First-principles data

Calculations on InGa3Te2Se2 (P3m1) with PBE+D3(BJ) yield a volume of 28 Å³ per atom.

With GGA-PBE, we obtain for GeSi$_{3}$ (P3m1) (at the lattice parameters of SnSi$_{3}$) a lowest optical phonon at the zone centre (negative if imaginary) of 99.89 cm⁻¹.

With GGA-PBEsol, we obtain for TiTa2MoAl8 (Imm2) a volume of 16 Å³ per atom.

With PET-OMAD-S (machine-learned potential), we obtain for rutile GeO$_{2}$ (P4$_{2}$/mnm) (-1% (001) biaxial strain) an energy relative to the unstrained cell of 2.209 meV/atom and a mean in-plane stress, positive in tension of -3.852 GPa.

With GGA-PBE, we obtain for PbGa$_{2}$O$_{4}$ (Cc) (+1.5% (001) biaxial strain) (remark: doubtful) a hole mass (harmonic mean over directions) of 1.579 m_e.

With r2SCAN0, we obtain for Sr$_{3}$HfTi$_{2}$O$_{9}$ (P4/mmm) (at a pressure of 16 GPa) a calculated smallest direct gap of 4.720 eV.

With WC, we obtain for CoAl (P3m1) a magnetic moment of 0.6 μB per atom.

With PET-OMat-S (machine-learned potential), we obtain for W$_{2}$CrO$_{9}$ (P4/mmm) (remark: without LO-TO splitting) a highest zone-center phonon of 866 cm⁻¹.

Experimentally, Ga3AlN4 (alloy, P63mc) has a band gap of 3.95 eV (film, 106 nm, 300 K, spectroscopic ellipsometry). With HSE06@PBE, we obtain for Ga$_{3}$AlN$_{4}$ (Pm) ([010] axis strained by +2.4%, remaining dimensions unchanged) a calculated smallest direct gap of 3.515 eV.

With PBEsol+D3(BJ), we obtain for HgCd2SeTe2 (I-4m2) a lowest optical phonon at the zone centre (negative if imaginary) of 21.41 cm⁻¹.

Calculations on YNiBi (F-43m) (at the lattice parameters of YPtBi) with CHGNet 0.3.0+D3(BJ) (machine-learned potential) (remark: without LO-TO splitting) yield a highest zone-center phonon of 93 cm⁻¹.

With GGA-PBE, we obtain for half-Heusler HfPtGe (F-43m) a formation energy of -0.9 eV per atom.

Calculations on Na2LiS3 (Amm2) (-2% biaxial strain in the (001) plane) with GGA-PBEsol yield an electron effective mass of 0.31 electron masses.

Experimentally, unstrained SiC (P3m1) has a volume of 10.34 Å³/atom (diffraction). Calculations on 15R-SiC (R3m) (+0.5% biaxial strain in the (0001) plane) with PET-OMat-S (machine-learned potential) yield a volume of 11 Å³ per atom.

With rev-vdW-DF2, we obtain for Sb$_{2}$Te$_{2}$S (R3m) a formation energy of -0.2 eV per atom.

With GGA-PBEsol, we obtain for rutile-type CuF$_{2}$ (P4$_{2}$/mnm) (+1.2% (001) biaxial strain) a strain normal to the (001) plane of -1.259 %.

With rev-vdW-DF2, we obtain for TiMo$_{3}$Se$_{4}$Te$_{4}$ (Pm) (-1.2% (001) biaxial strain) a volume of 23 Å³ per atom.

Calculations on Sn7S2Se5 (R-3m) with MACE-MPA-0 (machine-learned potential) yield a volume of 27 Å³ per atom.

With PET-OMAD-S (machine-learned potential), we obtain for MoB (I41/amd) (-2.4% biaxial strain in the (001) plane) an energy relative to the unstrained cell of 19.97 meV/atom and a mean in-plane stress, positive in tension of -13.55 GPa.

Calculations on Ge3Si3N8 (R3) with GGA-PBE yield a formation energy of -0.5 eV per atom.

Measurements on YTaO4 (M' monoclinic, P2/c) find a formation enthalpy of -2067 kJ/mol (powder, 298 K, oxide melt solution calorimetry with literature oxide enthalpies). With SevenNet-l3i5 (machine-learned potential), we obtain for YTaO$_{4}$ (P-4m2) a formation energy of -3.0 eV per atom.

With GGA-PBEsol, we obtain for Cd4HgS5 (P3m1) (+1.6% uniaxial strain along [0001], other dimensions held) a calculated band gap of 0.4 eV.

With LDA, we obtain for CuCo2 (P-6m2) a density of states within about 0.4 eV of the Fermi level of 0.914 states/eV per atom, a spin polarisation near the Fermi level of -59.91 % and a largest spin moment on one atom of 1.674 μB.

Calculations on TiWC (P3m1) with GGA-PBEsol yield a density of states within about 0.2 eV of the Fermi level of 0.344 states/eV per atom and a mean Fermi velocity of 2.196 10⁵ m/s.